With GGA-PBEsol, we obtain for the (110) facet of Ta-Nb-Pt compound Ta5Nb4Pt (P4/mmm, tetragonal) (9.3 Å thick film) a calculated energy band gap of 0.00 eV.
With HSE, we obtain for Hf4MoWSi4 (hafnium molybdenum tungsten silicide) (P4/m, tetragonal) a calculated energy band gap of 0.00 eV.
With r²SCAN, we obtain for the point defect Sb_{i}^0 in Sn6Sb2TeSe3 (P-1, triclinic) (36-site supercell) a D(E) averaged from about 0.4 eV below to about 0.4 eV above E_F of 0.311 states/eV per atom.
With LDA, we obtain for In substituting for Sn in Ga2SnI6 (R3) (1 in 4) a calculated largest E_g near the Fermi energy of 1.291 eV and a calculated gap between the highest occupied and lowest unoccupied levels of 0.056 eV.
Calculations on the (10-10) facet of Mg-V-Rh compound Mg3VRh4 (R-3m, rhombohedral) (3.7 Å thick film) with HSE yield a work function φ of 3.93 eV.
Calculations on the (100) surface of Cu2InAlS2Se2 (C2) (13.8 Å film) with vdW-DF3-opt2 yield an ionisation energy of 4.98 eV.
With SevenNet-l3i5 (machine-learned potential), we obtain for K2ScInO4 (P2/m) a cell volume per atom of 14.6 Å^3/atom.
Calculations on TaNb2Ge2 (tantalum niobium germanide) (P4/mbm, tetragonal) with GGA-PBEsol yield a D(E) averaged from about 0.4 eV below to about 0.4 eV above E_F of 0.553 states/eV per atom.
With HSE12s, we obtain for a neutral Pd vacancy in Sc5PtPd2 (Fmmm) (32-atom cell) a D(E) averaged from about 0.4 eV below to about 0.4 eV above E_F of 0.845 states/eV per atom.
With HSE, we obtain for the point defect v_{O}^0 (site 3 of 3) in keatite (SiO2) (36-site supercell) a calculated largest E_g near the Fermi energy of 6.739 eV and a calculated gap between the highest occupied and lowest unoccupied levels of 6.739 eV. In the lab, undoped SiO2 (amorphous, fused silica) shows a band gap of 9.0 eV (298 K).
Calculations on a neutral Ca vacancy in CsCl-type CaPd (Pm-3m) (32-atom cell, Ca-rich) with GGA-PBEsol (remark: doubtful) yield a formation energy of 2.96 eV.
With sX-LDA, we obtain for the (100) surface of BeZn4S5 (I-4m2) (7.4 Å film) a calculated E_g (direct) of 3.601 eV.
With BEEF-vdW, we obtain for NaCl-type NpP a D(E) averaged from about 0.4 eV below to about 0.4 eV above E_F of 2.547 states/eV per atom, a spin polarisation near the Fermi level of 88.29 % and a maximum spin magnetic moment on a single atom of 3.595 μ_B. Experiment gives it an ordered moment of 2.2 μB (for Np).
Calculations on the (010) facet of Mg-La-Pt-Cu compound Mg4La2PtCu (Amm2, orthorhombic) (8.7 Å thick film) with mBEEF (remark: doubtful: it includes the strain energy of another functional's geometry) yield a surface energy of 0.95 J/m2.
Calculations on a 2D sheet of GeP (R-3m, rhombohedral) (4-layer-thick film) with r2SCAN+D3(BJ) yield an average nearest-neighbour interatomic distance of 2.336 angstrom, a distance between the outermost atomic planes of 27.54 angstrom and an average interlayer spacing of 7.670 angstrom.
Calculations on Co2Cu2In2BiSb (Pm, monoclinic) with vdW-DF3-opt2 yield a D(E) averaged from about 0.4 eV below to about 0.4 eV above E_F of 0.616 states/eV per atom and a ΔE_mix vs. Pmn21 CoCuInBi and Pmn21 CoCuInSb of 6.893 meV per atom.
With r2SCANh, we obtain for the point defect v_{S}^0 (site 1 of 4) in Cd3Hg3S4Se2 (P3m1, trigonal) (36-site supercell) a calculated gap between the highest occupied and lowest unoccupied levels of 1.024 eV.
With rev-vdW-DF2, we obtain for the point defect Au_{Ag} (site 3 of 3) in Ag-Al compound AgAl (P3m1, trigonal) (8.33% Au doping) a D(E) averaged from about 0.4 eV below to about 0.4 eV above E_F of 0.288 states/eV per atom.
With HSE, we obtain for a neutral P vacancy (next to 7 Co and 2 Nb) in Nb2Co12P7 (P-6) (42-atom cell, from the pure elements) (remark: doubtful: it includes the strain energy of another functional's geometry) a formation energy of 3.00 eV.
With HSE, we obtain for the (010) facet of PbFe2HfO6 (lead iron hafnium oxide) (Pmn21, orthorhombic) (11.1 Å thick film) (remark: not the ground state) an E_vac − E_CBM of 3.95 eV.
With HISS+SOC, we obtain for the (101) facet of Zr-Ni-Cu compound Zr4NiCu (P4/mcc, tetragonal) (8.0 Å thick film) (remark: doubtful: it includes the strain energy of another functional's geometry) a surface energy of 1.82 J/m2.
Calculations on the point defect As_{N} in Sr2RhPtN (strontium rhodium platinum nitride) (P4/mmm, tetragonal) (1/6 substitution) with r2SCAN+SOC yield a substitution energy of 2.12 eV.
With LDA, we obtain for Cu2CoIrS4 (copper cobalt iridium sulfide) (Pm, monoclinic) a cell volume per atom of 16.3 Å^3/atom.
With TM, we obtain for the point defect W_{Ag} in AgNCO (P21/m, monoclinic) (1/8 substitution) a net μ_spin per cell of 5 μ_B and a maximum spin magnetic moment on a single atom of 3.076 μ_B.
With r²SCAN, we obtain for the (11-20) surface of Y4N3 (R-3m) (5.2 Å film) a work function φ of 2.70 eV.
With LDA, we obtain for the (11-20) facet of Co-Pd-Ni compound CoPd2Ni (R3m, rhombohedral) (5.3 Å thick film) (remark: doubtful: it includes the strain energy of another functional's geometry) a surface energy of 2.52 J/m2.
With RS-DDH, we obtain for Lu3ScC2F4 (Cm, monoclinic) a calculated energy band gap of 2.14 eV.
With r²SCAN, we obtain for the point defect Nb_{Zr} (14-fold site) in Zr-Mo-Rh compound Zr3MoRh2 (P4/mmm, tetragonal) (1/12 substitution) a D(E) averaged from about 0.4 eV below to about 0.4 eV above E_F of 0.633 states/eV per atom.
With MS1, we obtain for Hf6FeCo2N6 (hafnium iron cobalt nitride) (Fmmm, orthorhombic) (remark: doubtful: it includes the strain energy of another functional's geometry) a formation energy of -1.48 eV per atom.
With r2SCAN+D3(BJ), we obtain for the point defect Se_{Pt}^0 (site 2 of 2) in SnPt4Se10 (tin platinum selenide) (P-3m1, trigonal) (45-site supercell) a mean outward NN displacement Δr around the defect of 0.137 angstrom and a largest displacement of a host atom of 0.145 angstrom.
With BLYP, we obtain for the (001) facet of Au-Cu-Al compound AuCu3Al2 (I41/amd, tetragonal) (23.0 Å thick film) (remark: doubtful) a D(E) averaged from about 0.2 eV below to about 0.2 eV above E_F of 0.247 states/eV per atom.
With r2SCAN+SOC, we obtain for the point defect Ge_{C} (next to 3 Hf and 3 Ti) in Hf5Ti2C3N4 (R3m, rhombohedral) (16.7% Ge doping) (remark: doubtful: the average over energy may be far from the value at the Fermi level itself, and can even change the other way) a D(E) averaged from about 0.4 eV below to about 0.4 eV above E_F of 0.304 states/eV per atom.